Calculated properties

formula  space group  system  theory  remark  result  measured
fcc metallic silver  -  -  GGA-PBEsol  -  stiffness matrix element C44 53.02 GPa; shear sound speed (polycrystalline) 1.796 km/s; θ$_{D}$ from elastic constants 236.0 K  C44 = 45.3 GPa (single crystal, 298 K), transverse speed of sound = 1610 m/s (298 K), Debye temperature = 220 K (approximate value)
SrTaO2Se  P4/mmm  -  PET-OMat-S (machine-learned potential)  without LO-TO splitting  highest phonon wavenumber at q = 0 (without LO–TO splitting) 452 cm-1  -
tetragonal ordered Hf$_{0.5}$Ti$_{0.5}$O$_{2}$  I$\bar{4}$m2, #119  at 15 GPa  HSE06  -  calculated band gap 3.72 eV  Hf0.5Ti0.5O2 (orthorhombic, Pbcn): optical gap = 3.42 eV (film, annealed, indirect allowed transition, XPS Hf:Ti 0.38:0.62, optical absorption)
TiWCN  R3m  -  r²SCAN  -  ρ 10.60 g/cm^3; average nearest-neighbor distance 2.129 Å; lattice constant a 3.046 Å; lattice parameter c 15.07 Å; average of the 6 shortest interatomic distances from the W site 2.175 Å  -
monoclinic MgCd$_{2}$HgS$_{4}$  Cm, #8  -  HSE06@PBE  -  calculated band gap 2.03 eV  -
Ag2PdSn  Pm  -1% biaxial strain in the (100) plane  r²SCAN  -  lattice constant a 5.250 Å; lattice constant b 4.678 Å; lattice parameter c 5.759 Å; ρ 10.35 g/cm^3; average nearest-neighbor distance 2.802 Å; d$_{min}$(Sn–first shell) 2.769 Å  -
HfMo2N3  P-6m2  -  MACE-MPA-0 (machine-learned potential)  -  lowest zone-center optical phonon frequency (negative if imaginary) 64.11 cm-1  -
orthorhombic CsCdMnF$_{6}$  Imma, #74  -  PBE+U  -  magnetic moment 0.00 Bohr magnetons per atom  -
monoclinic Ga$_{2}$In$_{2}$PAs$_{3}$  Cm, #8  -  GGA-PBEsol  -  ΔH$_{f}$ -0.22 eV atom⁻¹  -
cubic trizinc diphosphide  Pn$\bar{3}$m, #224  at 4 GPa  r²SCAN  -  volume per atom 17.2 Å³/atom  Zn3P2 (P42/nmc) at ambient pressure: volume = 18.59 Å³/atom (diffraction)
trigonal YAlN$_{2}$  P3m1, #156  constrained to the InAlN$_{2}$ lattice  GGA-PBEsol  -  average nearest-neighbor distance 1.931 Å; average of the 4 shortest interatomic distances from the Y site 2.137 Å  -
monoclinic scandium orthotantalate  P2$_{1}$, #4  -  MACE-MPA-0 (machine-learned potential)  -  polycrystalline shear modulus in the Voigt-Reuss-Hill approximation 93.42 GPa; modulus of elasticity (Hill average) 243.1 GPa; Poisson's ratio from the Hill-averaged bulk and shear moduli 0.301; polycrystalline longitudinal elastic wave velocity v$_{l}$ 6.765 km/s; shear sound speed (polycrystalline) 3.611 km/s; θ$_{D}$ from elastic constants 536.8 K  -